With r2SCAN, we obtain for Al4CoRu3 (Cmmm) a length of lattice vector a of 5.892 angstrom, a unit-cell edge length b of 11.79 angstrom, a c of 2.954 angstrom, a mass per unit volume of 7.607 g/cm^3 and an average distance from each atom to its closest neighbor of 2.533 angstrom.

In experiments on C4N5S3 (P-1), a = 4.446, b = 8.407, c = 9.671 Å (single crystal, 293 K, single-crystal X-ray diffraction, on the paper's own axes). Calculations on C4N5S3 (P-1) (-2% uniaxial strain along [010]) with r2SCAN+D3(BJ) yield a length of lattice vector a of 4.191 angstrom, a unit-cell edge length b of 8.236 angstrom, a c of 9.897 angstrom, a mass per unit volume of 2.212 g/cm^3, an average distance from each atom to its closest neighbor of 1.427 angstrom and a minimum first-shell distance around S of 1.620 angstrom.

With HSE06, we obtain for Sc2LiNaS4 (P3m1) (pressure: 8 GPa) a length of lattice vector a of 3.589 angstrom, a c of 24.70 angstrom, a mass per unit volume of 2.990 g/cm^3, an average distance from each atom to its closest neighbor of 2.550 angstrom, a minimum first-shell distance around Sc of 2.522 angstrom and a distance from Sc to its farthest first-shell neighbor of 2.535 angstrom.

With r2SCAN, we obtain for Ga2Ag2STe3 (P1) a length of lattice vector a of 6.142 angstrom, a unit-cell edge length b of 6.277 angstrom, a c of 7.235 angstrom, a mass per unit volume of 5.688 g/cm^3 and an average distance from each atom to its closest neighbor of 2.496 angstrom.

Experiment gives SrO (cubic, Fm-3m) at ambient pressure a density of 5.1 g/cm³ (298 K). Calculations on B2 SrO (pressure: 15 GPa) with HSE06 yield a length of lattice vector a of 2.991 angstrom, a mass per unit volume of 6.433 g/cm^3, an average distance from each atom to its closest neighbor of 2.590 angstrom, a minimum first-shell distance around Sr of 2.590 angstrom, a distance from Sr to its farthest first-shell neighbor of 2.590 angstrom and a dilatation ΔV/V of -10.90 %.

With HSE06, we obtain for Cs2PdF3Br (Amm2) (-0.75% biaxial strain in the (001) plane) a length of lattice vector a of 4.138 angstrom, a unit-cell edge length b of 10.62 angstrom, a c of 8.663 angstrom, a mass per unit volume of 4.439 g/cm^3, an average distance from each atom to its closest neighbor of 2.347 angstrom and a minimum first-shell distance around Pd of 1.969 angstrom.

Calculations on Al6Co6Ti (Immm) with PBEsol yield a length of lattice vector a of 4.863 angstrom, a unit-cell edge length b of 7.987 angstrom, a c of 8.342 angstrom, a mass per unit volume of 5.775 g/cm^3, an average distance from each atom to its closest neighbor of 2.450 angstrom and a minimum first-shell distance around Ti of 2.637 angstrom.

Calculations on CmO2 (Fm-3m) ((111) in-plane biaxial strain of -1.5%) with PBEsol yield a length of lattice vector a of 5.333 angstrom, a mass per unit volume of 12.23 g/cm^3, an average distance from each atom to its closest neighbor of 2.295 angstrom, a minimum first-shell distance around Cm of 2.295 angstrom, a largest Cm–neighbour separation in the first coordination sphere of 2.353 angstrom and an ε_⊥ (normal to the (111) plane) of 1.903 %.

With r2SCAN+rVV10, we obtain for MoNbTe4 (R3m) (pressure: 1.5 GPa) a length of lattice vector a of 3.610 angstrom, a c of 40.38 angstrom, a mass per unit volume of 7.647 g/cm^3, an average distance from each atom to its closest neighbor of 2.752 angstrom and an average nearest-neighbor distance at the 3-coordinate Te site of 2.752 angstrom.

With r2SCAN, we obtain for Al4V2Sc (I4/mmm) (pressure: 8 GPa) a length of lattice vector a of 6.460 angstrom, a c of 5.029 angstrom, a mass per unit volume of 4.032 g/cm^3, an average distance from each atom to its closest neighbor of 2.575 angstrom and an average nearest-neighbor distance at the 9-coordinate Al site of 2.650 angstrom.

As measured, C5H6N2O5 (P-1) has a = 5.899, b = 6.929, c = 9.592 Å (single crystal, 298 K, single-crystal X-ray diffraction, on the paper's own axes). With rVV10, we obtain for C5H6N2O5 (P-1) (pressure: 2 GPa) a length of lattice vector a of 5.705 angstrom, a unit-cell edge length b of 6.369 angstrom, a c of 9.062 angstrom, a mass per unit volume of 1.940 g/cm^3, an average distance from each atom to its closest neighbor of 1.125 angstrom and a minimum first-shell distance around N of 1.043 angstrom.

In experiments on CS2 (phase not stated) at ambient pressure, the density is 1.5539 g/cm³ (157.5 K). With HSE06+D3, we obtain for CS2 (Pbcn) (pressure: 1.5 GPa) a length of lattice vector a of 5.679 angstrom, a unit-cell edge length b of 7.385 angstrom, a c of 6.908 angstrom, a mass per unit volume of 1.745 g/cm^3, an average distance from each atom to its closest neighbor of 1.539 angstrom and a minimum first-shell distance around C of 1.539 angstrom.

With r2SCAN, we obtain for Y2Ag2Al3 (C2/m) a length of lattice vector a of 10.62 angstrom, a unit-cell edge length b of 4.394 angstrom, a c of 6.796 angstrom, a mass per unit volume of 5.492 g/cm^3, an average distance from each atom to its closest neighbor of 2.781 angstrom and a lattice parameter β (conventional cell) of 115.2 °.

With r2SCAN, we obtain for Ti2ZrBa3O9 (Cmmm) (pressure: 6 GPa) a length of lattice vector a of 5.679 angstrom, a unit-cell edge length b of 17.04 angstrom, a c of 4.045 angstrom, a mass per unit volume of 6.305 g/cm^3 and an average distance from each atom to its closest neighbor of 2.137 angstrom.

Calculations on Co2Cu2Ni (P-1) with PBEsol yield a length of lattice vector a of 3.491 angstrom, a unit-cell edge length b of 4.262 angstrom, a c of 4.332 angstrom, a mass per unit volume of 9.367 g/cm^3 and an average distance from each atom to its closest neighbor of 2.426 angstrom.

When UGe2 (orthorhombic, Cmmm) is measured, a = 4.04, c = 4.12 Å (Cmmm setting, on the paper's own axes). Calculations on UGe2 (Cmmm) ((100) in-plane biaxial strain of +3%) with PBEsol yield a length of lattice vector a of 3.945 angstrom, a unit-cell edge length b of 14.03 angstrom, a c of 4.302 angstrom, a mass per unit volume of 10.69 g/cm^3, an average distance from each atom to its closest neighbor of 2.823 angstrom and a minimum first-shell distance around U of 2.865 angstrom.

Calculations on CoAg3Cu4 (P2/m) with PBEsol yield a length of lattice vector a of 4.599 angstrom, a unit-cell edge length b of 2.664 angstrom, a c of 8.862 angstrom, a mass per unit volume of 9.932 g/cm^3, an average distance from each atom to its closest neighbor of 2.609 angstrom and a lattice parameter β (conventional cell) of 101.3 °.

With r2SCAN, we obtain for Ga3AlO6 (R3) ((0001) in-plane biaxial strain of +2%) a length of lattice vector a of 5.037 angstrom, a c of 13.17 angstrom, a mass per unit volume of 5.719 g/cm^3, an average distance from each atom to its closest neighbor of 1.927 angstrom, a minimum first-shell distance around Al of 1.899 angstrom and a distance from Al to its farthest first-shell neighbor of 1.981 angstrom.

With rVV10, we obtain for C31H19N3 (Cc) (pressure: 1.5 GPa) a length of lattice vector a of 16.18 angstrom, a unit-cell edge length b of 13.87 angstrom, a c of 8.652 angstrom, a mass per unit volume of 1.491 g/cm^3, an average distance from each atom to its closest neighbor of 1.167 angstrom and a minimum first-shell distance around H of 1.084 angstrom.

With r2SCAN, we obtain for Co2RuW2Si4 (P3m1) a length of lattice vector a of 3.940 angstrom, a c of 9.640 angstrom, a mass per unit volume of 8.956 g/cm^3 and an average distance from each atom to its closest neighbor of 2.381 angstrom.

Calculations on Ga8TeSe4S3 (P3m1) (at 2 GPa) with HSE06+D3 yield a length of lattice vector a of 3.693 angstrom, a c of 31.02 angstrom, a mass per unit volume of 4.973 g/cm^3, an average distance from each atom to its closest neighbor of 2.409 angstrom, a minimum first-shell distance around S of 2.356 angstrom and a distance from S to its farthest first-shell neighbor of 2.357 angstrom.

Calculations on In2Mo2C (P63/mmc) ((0001) in-plane biaxial strain of +2%) with r2SCAN yield a length of lattice vector a of 3.219 angstrom, a c of 19.10 angstrom, a mass per unit volume of 8.402 g/cm^3, an average distance from each atom to its closest neighbor of 2.418 angstrom, a minimum first-shell distance around In of 2.816 angstrom and a distance from In to its farthest first-shell neighbor of 3.219 angstrom.

With PBEsol, we obtain for InAl3As4 (I4/mmm) a length of lattice vector a of 5.362 angstrom, a c of 10.78 angstrom, a mass per unit volume of 5.310 g/cm^3 and an average distance from each atom to its closest neighbor of 2.637 angstrom.

As measured, unstrained AlCu3 (Fe3Al type (D0_3), Fm-3m) has a = 5.832 Å. With r2SCAN, we obtain for D03 AlCu3 (+0.5% uniaxial strain parallel to [111]) a length of lattice vector a of 5.790 angstrom, a mass per unit volume of 7.446 g/cm^3, an average distance from each atom to its closest neighbor of 2.504 angstrom, a minimum first-shell distance around Cu of 2.504 angstrom, a distance from Cu to its farthest first-shell neighbor of 2.517 angstrom and a strain averaged over the two transverse directions of -0.103 %.